Calculated properties

MS2 run on HfSi6C7 (space group No. 160) finished: theoretical minimum direct energy gap = 1.517 eV
PBE0@PBE run on In2AlP3 (space group No. 119), fixed In2AlAs3 cell finished: theoretical minimum direct energy gap = 1.931 eV
HSE06@PBE run on Sn2HfGeN4 (space group No. 8), +3.6% [100]/[010] shear strain finished: theoretical minimum direct energy gap = 2.314 eV
PBEsol run on HfZrN2F2 (space group P-4m2), +1% uniaxial strain along [110] finished: theoretical minimum direct energy gap = 3.610 eV
PBEsol run on In3AlN4 (space group R-3m) finished: theoretical minimum direct energy gap = 0.862 eV
r2SCAN run on Pb3SnTi2O9 (space group No. 99) finished: theoretical minimum direct energy gap = 2.462 eV
r2SCAN run on InAlO3 (space group No. 161) finished: theoretical minimum direct energy gap = 3.100 eV
GW (G0W0 from PBEsol) run on BeCdZnSe3 (space group P3m1) finished: theoretical minimum direct energy gap = 1.993 eV
WC run on KNaNb2O6 (space group No. 146) finished: theoretical minimum direct energy gap = 2.366 eV
GW (G0W0 from PBEsol) run on CsBrF6 (space group No. 148), [0001] axis strained by -2.25%, remaining dimensions unchanged finished: theoretical minimum direct energy gap = 7.054 eV
PBE run on marcasite-type RuAs2 (space group Pnnm), +1.5% uniaxial strain along [010] finished: theoretical minimum direct energy gap = 0.817 eV
LDA run on Ca3ZnO4 (space group No. 123) finished: theoretical minimum direct energy gap = 2.628 eV
vdW-DF2 run on NaAgCl2 (space group No. 156) finished: theoretical minimum direct energy gap = 2.180 eV
LDA run on PbCd2I6 (space group No. 160) finished: theoretical minimum direct energy gap = 2.205 eV
PBE run on Al5B2P7 (space group Imm2), -1.5% biaxial strain in the (001) plane finished: theoretical minimum direct energy gap = 0.892 eV
HSE06@PBE run on γ-InSe (space group No. 160), -3% strain applied along the [0001] axis (remark: doubtful: a single step from semilocal orbitals may not be sound here) finished: theoretical minimum direct energy gap = 0.417 eV; vs measured: unstrained InSe (rhombohedral, R3m): smallest direct gap = 1.35 eV
PBE run on ZrSi2O6 (space group No. 21), +2.4% biaxial strain parallel to (001) finished: theoretical minimum direct energy gap = 5.203 eV
PBE0@PBE run on GaAlO3 (space group No. 8), +1.5% biaxial strain parallel to (001) finished: theoretical minimum direct energy gap = 5.627 eV; vs measured: GaAlO3 (alloy, R-3c): band gap = 6.45 eV (film, XPS energy-loss onset)
PBE0@PBE run on hexagonal Rb3Sb (space group P63/mmc), -1.5% uniaxial strain along [1-100] finished: theoretical minimum direct energy gap = 1.439 eV; vs measured: Rb3Sb (cubic, Li3Bi type, Fm-3m): band gap = 1.0 eV (p-type)
PBE+D3(BJ) run on Al3BP4 (space group P-43m) finished: theoretical minimum direct energy gap = 1.330 eV
PBE run on HfSiC2 (space group No. 156), +1% strain applied along the [0001] axis finished: theoretical minimum direct energy gap = 1.216 eV
HSE06 run on rhombohedral Al4C3, +3% biaxial strain parallel to (0001) finished: theoretical minimum direct energy gap = 2.811 eV
PBE run on LiNbO3 (space group No. 12) finished: theoretical minimum direct energy gap = 3.755 eV; vs measured: LiNbO3 (R3c): smallest direct gap = 4.12 eV (optical absorption)
HSE06@PBE run on Sn3S4Se2 (space group No. 164) finished: theoretical minimum direct energy gap = 1.595 eV
GW (G0W0 from PBE) run on cubic AlAs finished: theoretical minimum direct energy gap = 2.707 eV; vs measured: smallest direct gap = 3.13 eV (Γ point)
HSE06@PBE run on SiGeN2O (space group No. 9), -1% strain applied along the [100] axis finished: theoretical minimum direct energy gap = 5.284 eV
rev-vdW-DF2 run on IF3 (space group No. 36) finished: theoretical minimum direct energy gap = 1.807 eV
MS2 run on Bi2Se2Te (space group No. 119) (remark: doubtful: the gap is so narrow that the bands may be crossed or inverted) finished: theoretical minimum direct energy gap = 0.490 eV; vs measured: Bi2Se2Te (alloy, R-3m): band gap = 0.25 eV (ARPES at 10-80 K)
HSE06@PBE run on BaCaZr2O6 (space group No. 123), fixed BaSrZr2O6 cell finished: theoretical minimum direct energy gap = 5.437 eV
GFN1-xTB (tight binding) run on Mo2SeS3, ultrathin sheet, uniaxial ε = +1.6% along the shortest lattice translation finished: theoretical minimum direct energy gap = 1.329 eV
GW (G0W0 from PBE) run on B3 ZnO, -2% biaxial strain parallel to (111) finished: theoretical minimum direct energy gap = 1.693 eV; vs measured: unstrained ZnO (zinc blende, F-43m): band gap = 3.27 eV
PBE run on In4Ga3P7 (space group No. 160) finished: theoretical minimum direct energy gap = 0.515 eV